DFT results

| Formula | Space group | Case | expt. | Functional | Result |
|---|---|---|---|---|---|
| AlNbN₂ | No. 186 | - | - | r²SCAN | crystallographic density Dx 5.76 g/cm3; cohesive energy of the solid 6.14 eV atom⁻¹ |
| BaNi₂Pb | No. 99 | - | - | r²SCAN | E_f -0.2 eV atom⁻¹ |
| Mg₂Ru₄IrSi₃ | No. 160 | - | - | r²SCAN | crystallographic density Dx 9.30 g/cm3; cohesive energy of the solid 5.51 eV atom⁻¹; density of states at the Fermi level 0.54 per eV per atom |
| MgPtH6 | R-3 | - | - | r²SCAN | Bader charge on H -0.32 e |
| K₂BaOsO₆ | No. 7 | - | - | GGA-PBE | crystallographic density Dx 4.94 g/cm3; cohesive energy of the solid 4.76 eV atom⁻¹ |
| LiI·6H₂O | No. 148 | - | - | r²SCAN+D3 | net magnetization 0.0 μB/atom |
| Li₄Mg₃Hg₂ | No. 12 | - | - | r²SCAN | net magnetization 0.0 μB/atom |
| YOCl | Pmmn | - | YOCl (P4/nmm): volume = 16.75 Å³/atom (diffraction) | optB86b-vdW | V/N 22 Å3/atom |
| wurtzite cadmium sulphide | - | - | density = 4.83 g/cm³ (wurtzite), cohesive energy = 132 kcal/mol | r²SCAN+rVV10 | crystallographic density Dx 4.79 g/cm3; energy above the convex hull of competing phases -395 meV per atom; cohesive energy of the solid 2.99 eV atom⁻¹ |
| kesterite Ag₂ZnGeS₄ | - | - | Ag2ZnGeS4 (tetragonal, I-42m): band gap = 2.5 eV | r²SCANh | computed electronic band gap 2.2 eV |
| MnNbSbO₆ | No. 102 | species: CO2 | - | r²SCAN+U | exothermicity of the CO₂ uptake reaction 0.31 eV per molecule; relative mass taken up as CO₂ in the first step 6.0 % |
| LuFe₃B₂ | No. 191 | - | - | r²SCAN | net magnetization 0.8 μB/atom |